Calculated properties

CuNi2Co2 [R3m], +1.5% (0001) biaxial strain, out-of-plane dimension fixed by PBE → density of electronic states g(E) within roughly 0.2 eV on either side of the Fermi level 1.064 states/eV per atom, electron spin polarization in an energy window around EF -68.87 %, highest spin moment of any atom 1.671 μB
ruthenium diselenide (RuSe2) [Pnnm], using the FeSe2 cell parameters by GW (G0W0@PBEsol) → calculated band-gap energy 0.72 eV; vs observed: unstrained RuSe2 (Pa-3): band gap 0.76 eV (single crystal, optical absorption)
NbTaY2O8 [C2], -2% (001) biaxial strain by PBEsol → calculated band-gap energy 3.61 eV
PbSn2Si [Pmm2] by PET-OMat-S (machine-learned potential) → G_Hill 18.38 GPa, Hill-averaged Young's modulus 47.43 GPa